Calculated properties

According to PET-OMAD-S (machine-learned potential), Au₃Zn (P4/mmm, No. 123) has a C44 of 41.88 GPa, a VRH Poisson's ratio of 0.436, a longitudinal wave velocity of the polycrystalline aggregate of 3.230 km/s, a vt (polycrystal) of 1.084 km/s and a Debye temperature derived from elastic moduli of 145.4 K. According to DFT-PBEsol, CuIn₃P₂Se₂ (P4̄m2, No. 115) has a C44 of 35.92 GPa, a VRH Poisson's ratio of 0.319, a longitudinal wave velocity of the polycrystalline aggregate of 4.363 km/s, a vt (polycrystal) of 2.251 km/s and a Debye temperature derived from elastic moduli of 257.4 K. According to PET-OMAD-S (machine-learned potential), Al₃BP₄ (P4̄m2, No. 115) has a C44 of 62.41 GPa, a VRH Poisson's ratio of 0.275, an empirical Vickers hardness estimate of 7.715 GPa, a longitudinal wave velocity of the polycrystalline aggregate of 8.133 km/s, a vt (polycrystal) of 4.534 km/s and a Debye temperature derived from elastic moduli of 573.4 K. As measured, Ir (Fm-3m) has a C44 of 256 GPa (fcc, 298 K), a Poisson's ratio of 0.26, a longitudinal speed of sound of 5.38 km/s (298 K), a transverse speed of sound of 3050 m/s (fcc) and a Debye temperature of 425 K (A1). According to DFT-r2SCAN, face-centered cubic Ir has a C44 of 275.9 GPa, a VRH Poisson's ratio of 0.241, a longitudinal wave velocity of the polycrystalline aggregate of 5.582 km/s, a vt (polycrystal) of 3.260 km/s and a Debye temperature derived from elastic moduli of 443.5 K. According to SevenNet-l3i5 (machine-learned potential), MgLaPt₂Al₂ (P3̄m1, No. 164) has a C44 of 13.82 GPa, a VRH Poisson's ratio of 0.399, a longitudinal wave velocity of the polycrystalline aggregate of 3.685 km/s, a vt (polycrystal) of 1.511 km/s and a Debye temperature derived from elastic moduli of 187.9 K. At the PET-OMAD-S (machine-learned potential) level, PdNiSi₄ (R3̄m, No. 166) shows a C44 of 27.13 GPa, a VRH Poisson's ratio of 0.414, a longitudinal wave velocity of the polycrystalline aggregate of 5.649 km/s, a vt (polycrystal) of 2.166 km/s and a Debye temperature derived from elastic moduli of 300.0 K. At the PET-OMAD-S+D3(BJ) (machine-learned potential) level, SrAg₂Se₂ (I4/mmm, No. 139) shows a C44 of 20.60 GPa, a VRH Poisson's ratio of 0.303, a longitudinal wave velocity of the polycrystalline aggregate of 3.637 km/s, a vt (polycrystal) of 1.933 km/s and a Debye temperature derived from elastic moduli of 231.5 K. According to DFT-PBEsol, Sc7AlN8 (P4/mmm) has a C44 of 174.4 GPa, a VRH Poisson's ratio of 0.192, a longitudinal wave velocity of the polycrystalline aggregate of 10.02 km/s, a vt (polycrystal) of 6.189 km/s and a Debye temperature derived from elastic moduli of 918.1 K.